First-principles data

Crystal; Symmetry; System; experiment; Functional; Remark; Result
CO2 (carbon dioxide); Pbcn, orthorhombic; -; CO2 (dry ice, Pa-3): density = 1560 kg/m³; HSE06+D3; -; "crystal density 1.551 g/cc; average nearest-neighbor distance ⟨dNN⟩ 1.162 Å; lattice parameter c 5.978 Å; minimum C–neighbor distance d_min 1.162 Å"
MgCr3VS8; R3m; -; -; PBEsol; -; largest local spin magnetic moment μ_spin 2.656 μB
ordered SnS0.75Se0.25; Amm2, orthorhombic; -; SnS0.75Se0.25 (alloy, orthorhombic, Pnma): smallest direct gap = 1.2 eV (film, UV-Vis transmission); LMBJ; -; calculated min. direct gap 0.964 eV
C16H2Br2F10N4; P-1, triclinic; at 4 GPa; -; LDA; -; calculated bandgap energy 1.68 eV
Sc3Hf3MnTeSe; P-6, hexagonal; spins ferromagnetic; -; r2SCAN; doubtful: it includes the strain energy of another functional's geometry; formation energy per atom -0.64 eV atom⁻¹
Ba3Pb4; Immm, orthorhombic; -; -; r2SCAN; -; density of states within about 0.2 eV of the Fermi energy 0.596 states/eV per atom
Rh3Co13; Cmm2; +2% biaxial strain in the (010) plane, other dimensions held; -; PBEsol; -; total magnetic moment per atom 1.42 μB per atom
MgMo5S8; F-43m, cubic; on the lattice of MgMo5Se8; -; r2SCAN; -; "average nearest-neighbor distance ⟨dNN⟩ 2.444 Å; mean distance d_avg of the 4 nearest atoms from the S site 2.574 Å"
NiAgCu6; P2/m; -; -; LDA; -; density of states within about 0.2 eV of the Fermi energy 0.364 states/eV per atom
ferroelectric lithium metatantalate; R3c, rhombohedral; -; a = 5.154, c = 13.784 Å (rhombohedral R3c), density = 7.45 g/cm³ (3m, single crystal); HSE06; -; "lattice constant a 5.140 Å; lattice parameter c 13.78 Å; crystal density 7.452 g/cc; average nearest-neighbor distance ⟨dNN⟩ 1.938 Å; minimum first-shell distance around O 1.912 Å; distance from oxygen to the furthest atom in its first coordination sphere 2.283 Å"
PtFe6Ni7; P4/mmm; -; -; PBEsol+DMFT; -; "largest long-lived d-shell local moment in the paramagnetic state 2.365 μB; largest instantaneous d-electron local moment 2.670 μB"
Co4AgAl5; P4/mmm, tetragonal; -; -; r2SCAN; -; formation energy per atom -0.44 eV atom⁻¹
FeAl4; I4/m, tetragonal; -; -; OFR2; -; calculated bandgap energy 0.00 eV
ZnO (zinc monoxide); P3m1, trigonal; -; ZnO (P63mc): electron mass = 0.24 m_e (298 K); r2SCAN; -; conduction-band effective mass 0.18 m₀
Li4OBr2; I4/mmm; -; -; r2SCAN; -; conduction-band effective mass 0.45 m₀
Hf4ZrRh; P4/mmm, tetragonal; -; -; r2SCAN; -; "lattice constant a 3.223 Å; lattice parameter c 11.93 Å; crystal density 12.17 g/cc; average nearest-neighbor distance ⟨dNN⟩ 2.963 Å; minimum first-shell distance around Rh 2.806 Å; distance from rhodium to the furthest atom in its first coordination sphere 2.806 Å"
Bi3SbSeTe5; R3m, rhombohedral; -; -; r²SCAN+D3(BJ); -; conduction-band effective mass 0.15 m₀
RbBeAs; P63/mmc; on the lattice of RbBeP; -; LDA; -; calculated bandgap energy 0.32 eV
Ca4HfPtO8; P2/m, monoclinic; -4.5% biaxial strain in the (010) plane; -; rSCAN; -; calculated min. direct gap 1.345 eV
Bi2Sb2Te3S3; Pm, monoclinic; -; -; LDA; doubtful: it includes the strain energy of another functional's geometry; formation energy per atom -0.22 eV atom⁻¹
MgPbZn4Te6; P3m1, trigonal; -; -; LDA; -; formation energy per atom -0.29 eV atom⁻¹
BaSbO3; C2/m, monoclinic; +1.5% uniaxial strain along [001]; -; r2SCAN; doubtful; hole eff. mass (directional harmonic avg.) 0.617 m₀
Nb2Ru5Al; Pmmm, orthorhombic; -; -; LDA; -; density of states within about 0.2 eV of the Fermi energy 0.889 states/eV per atom
Sc6AlGaO; I-4m2, tetragonal; -; -; r2SCAN; -; "lattice constant a 6.213 Å; lattice parameter c 8.785 Å; crystal density 3.745 g/cc; average nearest-neighbor distance ⟨dNN⟩ 2.387 Å"
PdO2F2; P-1, triclinic; at 0.5 GPa; -; mBJ; -; calculated min. direct gap 2.085 eV
Si2H2Cl4; P21/c; -; -; HSE06+BSE; -; "binding energy of the lowest Q = 0 exciton 1.749 eV; refractive index at 589 nm including excitonic effects 1.858"
SrMgNi2Si2; P-3m1, trigonal; on the lattice of SrMgPt2Si2; -; OFR2; -; calculated bandgap energy 0.00 eV
CaLaNi4As4; P4/mmm, tetragonal; -; -; HSE12; -; "elastic constant C33 185.9 GPa; elastic constant C44 62.66 GPa; Poisson's ratio νH in the Hill approximation 0.276; longitudinal wave speed cL in a polycrystal 5.167 km/s; vt (polycrystal) 2.875 km/s; elastic-constant Debye temperature TD 374.7 K"
NbCoSi; F-43m, cubic; -; -; SevenNet-l3i5 (machine-learned potential); -; lowest ω_opt(Γ) (< 0 if imaginary) 216.6 1/cm
Ta2O5 (ditantalum pentoxide); P-1, triclinic; -; Ta2O5 (phase not stated): refractive index = 2.28 (at 400 nm); G0W0+BSE; -; "binding energy of the lowest Q = 0 exciton 0.828 eV; optical gap (lowest bright exciton) 4.904 eV; refractive index at 589 nm including excitonic effects 2.098"
MgSiBi2; P4/mmm, tetragonal; -; -; r2SCAN; -; formation energy per atom 0.37 eV atom⁻¹
Sr2GeO2Te2; C2/m, monoclinic; at 6 GPa; -; MGGAC; -; hole eff. mass (directional harmonic avg.) 0.389 m₀